Calculated properties

We ran DFT-PBEsol on a sheet of Ge2S3Se (on the lattice of Sn2S3Se) (remark: doubtful) and found that its electron effective mass m* is 0.35 m_e. We ran DFT-r2SCAN on Ag<sub>2</sub>BiSn intermetallic (No. 187) (remark: doubtful: it includes the strain energy of another functional's geometry) and found that its heat of formation is 0.22 eV per atom. When LiTaO<sub>3</sub> (lithium tantalate) (No. 127) is calculated with DFT (LDA), the energy per atom referenced to the R3c structure is 97.59 meV/atom. We ran DFT-PBEsol on TaNbCN (No. 156) (+1% biaxial strain in the (0001) plane) and found that its density of states N(E) averaged over approximately E<sub>F</sub> ± 0.2 eV is 0.429 states/eV per atom and its mean Fermi speed is 4.554 10⁵ m/s. When Fe<sub>2</sub>Ag<sub>3</sub>Cu<sub>2</sub>Ga intermetallic (No. 47) is calculated with PET-OMat-S (machine-learned potential) (remark: without LO-TO splitting), the highest Γ-point phonon frequency is 212 cm-1. When GeSiO4 (Ima2) is calculated with DFT-PBE, the mean atomic volume is 20.9 A^3/atom. We ran HSE06@PBE on a freestanding sheet of HfZrS<sub>2</sub>Se<sub>2</sub> (-1% biaxial strain in its plane) and found that its E<sub>vac</sub> − E<sub>VBM</sub> is 6.21 eV. When ordered Mg<sub>0.25</sub>Zn<sub>0.75</sub>O (No. 156) (-0.75% biaxial strain in the (10-10) plane) is calculated with DFT-PBE, the theoretical smallest direct gap is 1.093 eV. Experimentally, Mg0.25Zn0.75O (alloy, wurtzite, P63mc) has a band gap of 3.8 eV (film, 300 K, optical absorption). We ran LDA (VWN) on Ni2GeSi (Pmc21) (-1.5% uniaxial strain along [010]) and found that its density of states N(E) averaged over approximately E<sub>F</sub> ± 0.2 eV is 0.260 states/eV per atom. We ran r2SCAN+D3(BJ) on CdGa<sub>2</sub>Pb<sub>2</sub> intermetallic (No. 65) and found that its density ρ is 8.763 g/cm³, its mean distance to the closest neighbouring atom is 2.876 Å, its unit cell dimension a is 3.258 Å, its b-axis lattice constant is 25.31 Å, its c lattice constant is 3.062 Å and its ⟨d<sub>NN</sub>⟩ (Pb site, 8-fold coordination) is 3.201 Å. When Hf<sub>3</sub>S<sub>4</sub>Se<sub>2</sub> (No. 8) is calculated with SevenNet-0+D3(BJ) (machine-learned potential), the mean atomic volume is 22.2 A^3/atom. We ran PET-OMAD-S (machine-learned potential) on Al2AsSb (R3m) and found that its heat of formation is -0.24 eV per atom. We ran DFT-PBEsol on manganese iron telluride (Mn<sub>2</sub>FeTe<sub>3</sub>) (No. 167) (+1.5% biaxial strain in the (0001) plane) and found that its strain perpendicular to the (0001) plane is -0.122 %. When magnesium indium aluminum oxide (MgInAlO<sub>4</sub>) (No. 160) (at 6 GPa) is calculated with DFT-PBE, the mean atomic volume is 11.3 A^3/atom. We ran DFT-PBE on ReSSe (No. 164) (+3% biaxial strain in the (0001) plane) and found that its density of states N(E) averaged over approximately E<sub>F</sub> ± 0.2 eV is 1.121 states/eV per atom. We ran DFT-PBEsol on HgBa2CuO4 (P4/mmm) (+1.5% uniaxial strain along [100], other dimensions held) (remark: doubtful) and found that its axial stress under uniaxial loading (tensile positive) is 1.978 GPa. We ran MACE-MPA-0 (machine-learned potential) on B1 zinc(II) oxide and found that its total energy per atom referenced to the wurtzite (B4) structure is 137.9 meV/atom. When NaCdBO3 (C2/c) (on the lattice of NaMgBO3) is calculated with LAK, the hole effective mass (harmonic mean over directions) is 1.385 m_e. When Cd<sub>4</sub>Hg<sub>4</sub>S<sub>7</sub>Se (No. 6) (+0.5% biaxial strain in the (001) plane) is calculated with RPBE, the theoretical smallest direct gap is 0.419 eV. When hafnium nickel silicide (Hf<sub>3</sub>Ni<sub>2</sub>Si<sub>3</sub>) (No. 63) (+1.5% biaxial strain in the (001) plane) is calculated with optB88-vdW, the density of states N(E) averaged over approximately E<sub>F</sub> ± 0.4 eV is 0.464 states/eV per atom. We ran DFT (LDA) on TiN (titanium mononitride) (on the lattice of ZrN) and found that its density of states N(E) averaged over approximately E<sub>F</sub> ± 0.2 eV is 0.568 states/eV per atom and its mean Fermi speed is 5.589 10⁵ m/s. When Li6CdIn5 (P3m1) is calculated with DFT-PBEsol, the heat of formation is -0.33 eV per atom. When TiSiC<sub>2</sub> (No. 156) is calculated with DFT-r2SCAN (remark: doubtful: it includes the strain energy of another functional's geometry), the heat of formation is -0.30 eV per atom. We ran PET-OMAD-S+D3(BJ) (machine-learned potential) on scandium indium telluride (ScInTe<sub>3</sub>) (No. 156) (remark: without LO-TO splitting) and found that its highest Γ-point phonon frequency is 300 cm-1. We ran DFT-PBEsol on ruthenium platinum iridium silicide (Ru<sub>2</sub>PtIrSi<sub>4</sub>) (No. 6) (remark: doubtful: it includes the strain energy of another functional's geometry) and found that its heat of formation is -0.70 eV per atom. We ran SevenNet-l3i5+D3(BJ) (machine-learned potential) on ScSbO<sub>4</sub> (No. 82) and found that its mean atomic volume is 26.1 A^3/atom. When AlBSb<sub>2</sub> (No. 51) (at 1.5 GPa) is calculated with DFT-HSE06, the theoretical electronic band gap is 0.00 eV. When barium titanium vanadium sulfide (Ba<sub>2</sub>TiVS<sub>6</sub>) (No. 164) (-2% biaxial strain in the (0001) plane) is calculated with DFT-r2SCAN, the highest spin moment of any atom is 0.650 μB. We ran PET-OMat-S (machine-learned potential) on bismuth scandium nitride (BiScN<sub>2</sub>) (No. 12) and found that its K<sub>0</sub> is 132 GPa. We ran revPBE on hcp Mg (P63/mmc) and found that its density of states N(E) averaged over approximately E<sub>F</sub> ± 0.2 eV is 0.404 states/eV per atom, its mean Fermi speed is 9.360 10⁵ m/s, its VRH shear modulus G is 20.08 GPa, its isotropic Young's modulus in the Voigt–Reuss–Hill (VRH) scheme is 50.81 GPa, its second-order elastic constant C<sub>11</sub> is 59.92 GPa and its second-order elastic constant C<sub>12</sub> is 24.07 GPa. Measurements on Mg (P63/mmc) find a shear modulus of 17 GPa (hcp), a Young's modulus of 44 GPa (tensile), a C11 of 59.4 GPa (hcp, single crystal, 300 K, adiabatic) and a C12 of 25.61 GPa (hcp, single crystal, 300 K, adiabatic). We ran SevenNet-0 (machine-learned potential) on KInF<sub>4</sub> (potassium tetrafluoroindate) (No. 140) (remark: doubtful) and found that its VRH shear modulus G is 23.53 GPa, its isotropic Young's modulus in the Voigt–Reuss–Hill (VRH) scheme is 63.60 GPa, its second-order elastic constant C<sub>11</sub> is 142.2 GPa, its second-order elastic constant C<sub>12</sub> is 51.63 GPa, its second-order elastic constant C<sub>13</sub> is 33.88 GPa and its second-order elastic constant C<sub>33</sub> is 122.9 GPa. We ran rev-vdW-DF2 on LiSbO<sub>2</sub> (No. 99) (+0.8% uniaxial strain along [110]) and found that its unit cell dimension a is 3.812 Å, its c lattice constant is 4.014 Å, its density ρ is 4.576 g/cm³, its mean distance to the closest neighbouring atom is 2.002 Å, its d<sub>min</sub>(Sb–first shell) is 2.113 Å and its maximum first-shell bond length around antimony is 2.113 Å.